Simulation summary

We ran DFT-PBEsol on trigonal Sn₂SiC (space group P3m1, No. 156) and found that its atomic volume is 21.1 A^3/atom.

We ran HSE06+D3(BJ) on 3R-NbS2 (space group R3m) and found that its atomic volume is 18.1 A^3/atom.

When Cs3RbLi2P2 (space group Pm) (+1.5% uniaxial strain along [100]) is calculated with DFT-PBEsol, the atomic volume is 33.1 A^3/atom.

We ran DFT-PBEsol on monoclinic Ba₂CaMgC₄O₁₂ (space group Pm, No. 6) and found that its atomic volume is 12.5 A^3/atom.

When BaMgAsH (space group P4/nmm) is calculated with DFT (LDA), the atomic volume is 21.6 A^3/atom.

When tetragonal ZnMoO₄ (space group I4₁/a, No. 88) is calculated with DFT (r2SCAN), the atomic volume is 11.2 A^3/atom. In the lab, ZnMoO4 (P-1) shows a volume of 14.27 Å³/atom (diffraction).

We ran DFT (r2SCAN) on Hf3TiCN3 (space group Pmmm) and found that its atomic volume is 11.4 A^3/atom.

We ran DFT (r2SCAN) on orthorhombic BaSrPt₂Ge₆ (space group Amm2, No. 38) and found that its atomic volume is 21.1 A^3/atom.

We ran DFT (r2SCAN) on hexagonal AuCd₅ (space group P-62m, No. 189) and found that its atomic volume is 20.1 A^3/atom.

When KCoO2 (space group P4/nmm) is calculated with rev-vdW-DF2+U (remark: not the ground state), the atomic volume is 14.3 A^3/atom. In the lab, KCoO2 (P4/nmm) shows a volume of 14.36 Å³/atom (diffraction).

When RuAl (space group Pmmn) is calculated with MACE-MPA-0 (machine-learned potential), the atomic volume is 14.2 A^3/atom. In experiments on RuAl (Pm-3m), the volume is 13.39 Å³/atom (diffraction).

We ran SCAN on WMnNiAl (space group F-43m) and found that its atomic volume is 12.4 A^3/atom.

When tetragonal WGeSi (space group I4mm, No. 107) is calculated with DFT (LDA), the atomic volume is 13.9 A^3/atom.

When AuPO4 (space group I-4) is calculated with DFT-PBEsol, the atomic volume is 12.5 A^3/atom.

We ran DFT-PBEsol on rhombohedral V₆Mo (space group R-3, No. 148) ((0001) in-plane biaxial strain of +3%) and found that its atomic volume is 13.5 A^3/atom.

We ran SG4 on Sr2SeTe (space group R-3m) and found that its atomic volume is 32.9 A^3/atom.

We ran DFT (LDA) on tetragonal LaSiAl₃ (space group I4mm, No. 107) and found that its atomic volume is 19.3 A^3/atom.

We ran PET-MAD-S 1.6 (machine-learned potential) on monoclinic Cd₃Zn₂Se₄Te (space group Cm, No. 8) (under an applied pressure of 4 GPa) and found that its atomic volume is 25.5 A^3/atom.

When trigonal BaRuFeSe₆ (space group P312, No. 149) is calculated with DFT-PBEsol, the atomic volume is 24.7 A^3/atom.

We ran DFT-PBEsol on trigonal RaBa₂Se₃ (space group P-3m1, No. 164) (remark: doubtful: it relaxed to a cell whose proportions differ from the given one's by over 8%) and found that its atomic volume is 36.2 A^3/atom.

We ran hybrid DFT (HSE06) on tetragonal Mn₂Bi (space group P4/nmm, No. 129) (remark: not the ground state; doubtful) and found that its atomic volume is 22.3 A^3/atom.

When cubic LaNi₄Cu (space group F-43m, No. 216) is calculated with DFT-PBEsol, the atomic volume is 13.7 A^3/atom.

When tetragonal SrCuBiF (space group P4/nmm, No. 129) is calculated with hybrid DFT (HSE06), the atomic volume is 22.0 A^3/atom.

We ran DFT (LDA) on YInF6 (space group Fm-3m) and found that its atomic volume is 18.3 A^3/atom.